{"formula": "HfZr2C2", "sg": "C2/m, monoclinic", "xc": "r²SCAN", "crystallographic density D_x [g/cm^3]": 8.27, "energy relative to the most stable decomposition products [meV/atom]": 3, "cohesive energy [eV atom⁻¹]": 7.49, "density of states at the Fermi level [per eV per atom]": 0.37}
{"formula": "BaBi2O6", "sg": "P-31m", "xc": "HSE06", "calculated VBM–CBM gap [eV]": 2.95, "measured": "band gap = 2.6 eV (powder, 295 K, diffuse reflectance)"}